crystal  space group  system  theory  remark  result  expt.
stannite-type Cu₂ZnGeS₄  -  -  PBE  -  calculated minimum direct band gap 0.451 eV  band gap = 2.25 eV (stannite, 300 K, direct)
L11 CoPt  R-3m  spins ferromagnetic  PBE  doubtful: it includes the strain energy of another functional's geometry  formation energy -0.01 eV/atom  CoPt (P4/mmm): formation enthalpy = -25 kJ/mol (thermochemical compilation)
KLaTi2Se6  P4/mmm  on the lattice of KLaHf2Se6  WC  -  density of electronic states g(E) within roughly 0.2 eV on either side of the Fermi level 0.420 states/eV per atom  -
OsSe2  Pa-3  -  PBE  -  average volume per atom 18.1 Å³ per atom  volume = 17.52 Å³/atom (diffraction)